Simulation summary

Within r2SCAN meta-GGA, H4Mn2P2SO9 (space group P1) (close pair) (remark: not the ground state) is found to have a total spin magnetic moment of the cell of 16 Bohr magnetons and a highest spin moment of any atom of 3.772 Bohr magnetons.
TiRuRhIn(1 1 0) (space group F-43m) (6.6 Å film) was studied in GGA-PBEsol, where its work function equals 4.42 eV.
A N_O center (site 1 of 3) in TmAl3B4O12 (space group R32) (1 in 24) was studied in GGA-PBEsol (remark: doubtful), where its substitution energy E_sub equals 4.91 eV.
Experimentally, bulk HfGe (Pnma) has a band gap of 0 eV (metallic, no gap). HfGe(0 0 1) (space group Fm-3m) (5.4 Å film) was studied in r2SCAN+SOC, where its computed energy band gap equals 0.00 eV.
PdNiSb(1 1 0) (space group F-43m) (6.2 Å film) was studied in HSE06 hybrid DFT, where its work function equals 4.71 eV.
A Mo_Ta center in TaNb2Al (space group P4/mmm) (1 in 8) was studied in r2SCAN meta-GGA, where its mean density of states in a window of roughly ±0.4 eV centred on EF equals 0.658 states/eV per atom.
A Pb_Ge center in Fe6BGe2 (space group P-62m) (1 in 6) was studied in r2SCAN meta-GGA, where its substitution energy E_sub equals 2.40 eV.
Within r2SCAN+SOC, MgLaSi2(1 1 0) (space group I41/amd) (4.5 Å film) is found to have a work function of 3.50 eV.
Within mBEEF, La3Pd2Pt2Ga4 (space group Immm) is found to have a mean density of states in a window of roughly ±0.4 eV centred on EF of 0.652 states/eV per atom.
Within HSE06 hybrid DFT, Mn substituting for Sc in ScAl2Si2 (space group P-3m1) (16.7% Mn) is found to have a spin polarisation in the vicinity of the Fermi level of -4.61 %, a total spin magnetic moment of the cell of 4.418 Bohr magnetons and a highest spin moment of any atom of 4.476 Bohr magnetons.
Within TM, RuRh2Pt(1 0 0) (space group I-4m2) (5.7 Å film) (remark: doubtful: it includes the strain energy of another functional's geometry) is found to have a surface energy σ of 3.04 J m⁻².
Within r2SCAN meta-GGA, Cd3ZnO4 (space group Cmmm) is found to have a cell parameter a of 6.529 Å, a lattice constant b of 9.158 Å and a c of 3.280 Å.
Within r2SCAN+D3(BJ)-ATM, a P_S center in Sc4ZnS2 (space group P21/m) (1 in 8) (remark: doubtful: it includes the strain energy of another functional's geometry) is found to have a substitution energy E_sub of 1.11 eV.
Within rVV10, a V_In (q = 0) center in InGa3Te2Se2 (space group R3m) (32-atom cell, from the pure elements) is found to have a defect formation energy of 1.86 eV.
Within HSE06 hybrid DFT, a neutral Ga-on-Ca antisite in CaPt2Ga2 (space group P4/nmm) (30-atom cell, from the pure elements) (remark: doubtful: it includes the strain energy of another functional's geometry) is found to have a defect formation energy of 2.34 eV.
The (11-20) surface of TaMo6 (space group R-3) (5.9 Å film) was studied in WC, where its mean density of states in a window of roughly ±0.2 eV centred on EF equals 1.207 states/eV per atom.